Calculated properties

compound, space group, measured, theory, volume [Å3/atom]
CsNiCuAs2, P4/nmm, -, DFT (r2SCAN), 23.5
Y12Si24N43, Cmm2, -, DFT (r2SCAN), 11.9
CsHg2Cl2, P4/mmm, -, r2SCAN+rVV10, 35.0
Sn3Ge20, Pm-3n, -, r2SCAN+rVV10, 27.4
Pt5Ni4, I4/mmm, -, DFT (r2SCAN), 13.4
AuMgCs2As, Cmcm, -, DFT (r2SCAN), 34.3
AsTe3, P-1, -, r2SCAN+rVV10, 35.0
Ti3Mg5O8, P-6m2, -, DFT (r2SCAN), 9.4
WBS3, R3m, -, HSE06+D3, 15.3
Ga6InNi8Zr, P4/mmm, -, r2SCAN+rVV10, 12.7
A15 Mo3Ga, Pm-3n, "volume = 15.06 Å³/atom (40 K, diffraction)", DFT (r2SCAN), 15.1
Sb3Te4, R-3m, -, r2SCAN+D4, 32.2
Rb2PaTaO6, Fm-3m, -, DFT (r2SCAN), 14.9
HgMgTe2, R3m, -, r2SCANh, 34.4
ZrZnK2S4, Cm, -, DFT (r2SCAN), 23.5
RuBaO3, P321, RuBaO3 (R-3m): volume = 13.78 Å³/atom (diffraction), DFT (r2SCAN), 14.7
Hf2CdSrO6, P42/nmc, -, DFT (r2SCAN), 13.0
Y3Ni2Sn3, Cmcm, -, DFT (r2SCAN), 22.1
GaCu23BiAs7S32, Cm, -, r2SCANh, 18.4
La3Y3O8(NO3)2, P-1, -, DFT (r2SCAN), 15.4
Mg9W12O2H2S24Br16, P3, -, DFT (r2SCAN), 21.7
Be7H4Te5, P1, -, r2SCANh, 17.1
Os2LuSiC, Cmcm, -, DFT (r2SCAN), 14.8
CdBi2S4, C2/m, -, r2SCAN+rVV10, 24.4
Cu2Ni9V3, Cmmm, -, DFT (r2SCAN), 10.9
Cs2CuAlCl5F, P21/m, -, hybrid DFT (HSE06), 38.9
ZrPb3O8, P2/c, -, hybrid DFT (HSE06), 13.2
K4Bi2Si2O7(CO3)2, R-3m, -, r2SCAN+rVV10, 15.4
AlLa4N3, I4mm, -, DFT (r2SCAN), 20.9
La2BC, Cmcm, -, DFT (r2SCAN), 21.6
Sm2Pr3Ge3, P63/mcm, -, DFT (r2SCAN), 28.3
YZnAsO, R-3m, -, hybrid DFT (HSE06), 17.5